Task: estimate the PBEsol result for YAlO3 (R-3c) (-0.5% biaxial strain in the (0001) plane).
Answer: strain energy per atom 0.900 meV atom⁻¹ and mean in-plane stress σ∥ (positive = tensile) -2.535 GPa

Q: What does PBEsol give for a two-dimensional crystal of BiSbTe3?
A: The ionization potential is 5.13 eV.

Task: estimate the CHGNet 0.3.0 (machine-learned potential) result for MoZrP (P-62m) (biaxially strained by -0.8% in the (0001) plane).
Answer: strain energy per atom 1.141 meV atom⁻¹ and mean in-plane stress σ∥ (positive = tensile) -1.249 GPa

Q: What does PBE+D3(BJ) give for ordered CdS0.25Se0.25Te0.5 (Pm)?
A: The E_f is -0.46 eV/atom.

Q: What does PBEsol give for TcN (Pm-3m)?
A: The average DOS within approximately ±0.2 eV of the Fermi level is 0.657 states/eV per atom.

As measured, ZnSe0.5Te0.5 (alloy, F-43m) has a band gap of 2.3 eV.
Q: What does B3LYP give for Zn2SeTe (R3m)?
A: The theoretical band gap Eg is 1.69 eV.

Task: estimate the PET-OMat-S (machine-learned potential) result for Na2CaNI (P4/mmm).
Answer: Hill shear modulus 24.93 GPa, polycrystalline Young's modulus (Hill) 59.42 GPa, second-order elastic constant C11 50.66 GPa, second-order elastic constant C12 15.37 GPa, second-order elastic constant C13 14.94 GPa and second-order elastic constant C33 114.3 GPa

In the lab, Sn4Au (Ccce) shows a = 6.547, b = 11.757, c = 6.496 Å (X-ray diffraction, on the paper's own axes). In the lab, unstrained Sn4Au (Aea2) shows a density of 8.931 g/cm³ (297.8 K, specific gravity of alloy at this composition).
Task: estimate the r2SCAN result for eta-Sn4Au (Ccce) (biaxially strained by +0.5% in the (001) plane).
Answer: a 6.525 angstrom, unit cell dimension b 12.10 angstrom, c lattice constant 6.507 angstrom, D_calc 8.687 g/cc, mean distance to the closest neighbouring atom 2.896 angstrom and shortest Sn–X distance (X in the first shell) 2.896 angstrom